First-principles data

Li2RhAl (F-43m) / LAK / atomic volume: 14 Å3/atom; vs measured: volume = 13.57 Å³/atom (diffraction)
V3Pd2 (I4/mmm, No. 139), neutral interstitial C atom, 25-atom cell / LDA / DOS near E_F (about ±0.4 eV): 0.889 states/eV per atom
CaPd6In6 (Immm, No. 71) / HSE12s / DOS near E_F (about ±0.4 eV): 0.432 states/eV per atom
Hf3Ru2Ni (1 1 0) surface (P4/mmm, No. 123), 6.8 Å film / r²SCAN / WF: 4.3 eV
Ti6Ni7Al16 (Fm-3m), Sn substituting for Al (12-fold site), 1 in 16 / r²SCAN / substitution energy: 1.3 eV
RbAgHgSe2 (C2/m, No. 12) / PBEsol (remark: without LO-TO splitting) / top zone-centre optical mode: 187 cm-1
Ta2Mo2S7Te (P3m1, No. 156) / r²SCAN+D3(BJ) / unit-cell parameter a: 3.249 Å / cell parameter along the c axis: 25.18 Å
BaZnBiSb (1 0 0) surface (I4/mmm, No. 139), 4.5 Å film / PBEsol / calculated direct band gap: 0.257 eV
Ca6Al2O (C2/m, No. 12), neutral Al vacancy defect, 36-atom cell / LDA / DOS near E_F (about ±0.4 eV): 0.699 states/eV per atom
Cr3Mn4 (1 0 1) surface (I4/mmm, No. 139), 8.2 Å film / HSEsol / calculated energy gap: 0.0 eV
Au3AgZn4 (R-3m, No. 166) / WC (remark: doubtful: it includes the strain energy of another functional's geometry) / ΔH_f: -0.2 eV atom⁻¹
Pt3NiS8 (R-3m) / r²SCAN+D3(BJ) / ΔH_f: -0.5 eV atom⁻¹
LuPo (1 1 0) surface (Fm-3m, No. 225), 13.0 Å film / PBEsol / surface energy σ: 0.6 J/m^2
WTi2Si2C5 (R3m, No. 160), neutral Si-on-W antisite defect, 40-atom cell / HSE06 (remark: doubtful: the average over energy may be far from the value at the Fermi level itself, and can even change the other way) / DOS near E_F (about ±0.4 eV): 0.154 states/eV per atom
GeAs2Te4 (R-3m, No. 166), Sb at the As position, 1 in 8 / GW (G0W0@r²SCAN) / calculated largest spacing between adjacent energy levels near the Fermi level: 0.469 eV / calculated HOMO-LUMO gap: 0.469 eV
UNi2Al3 (Cmmm, No. 65), neutral Ni-on-U antisite defect, 36-atom cell / PBEsol / DOS near E_F (about ±0.4 eV): 1.150 states/eV per atom / spin polarisation of the electronic states near the Fermi level: 8.23 % / total magnetization of the cell: 1.527 μB / largest on-site spin moment: 1.617 μB
Ca2TiVO6 (C2/m, No. 12), neutral Ti vacancy defect, 40-atom cell / r²SCAN / DOS near E_F (about ±0.4 eV): 0.000 states/eV per atom / total magnetization of the cell: 0.000 μB / largest on-site spin moment: 0.000 μB
Hf3Rh2In3 (P31m, No. 157), neutral In vacancy defect, 48-atom cell / r²SCAN+SOC / DOS near E_F (about ±0.4 eV): 0.450 states/eV per atom
monoclinic As2Te3, Mo at the As position (6-fold site), 8.33% Mo / r²SCAN+rVV10 / total magnetization of the cell: 3.001 μB / largest on-site spin moment: 2.266 μB
CaLaYAg (P4mm), (110) surface, 12.8 Å film / r²SCAN+D3(BJ)-ATM / WF: 2.9 eV
ZrTi4Co (P4/mmm, No. 123) / LDA / magnetic moment: 0.0 Bohr magnetons per atom
Au4In2Sb (P21/m, No. 11), neutral In-on-Au antisite defect (10-fold site), 28-atom cell / r²SCAN / DOS near E_F (about ±0.4 eV): 0.387 states/eV per atom
Pb2Sn2S3Se (10-10) surface (R-3m, No. 166), 4.8 Å film / PBEsol / E_vac − E_VBM: 4.6 eV
RhMnSe4 (P2/m), sheet, 1 layer / MS0 / DOS near E_F (about ±0.2 eV): 0.426 states/eV per atom / spin polarisation of the electronic states near the Fermi level: 6.64 % / largest on-site spin moment: 3.058 μB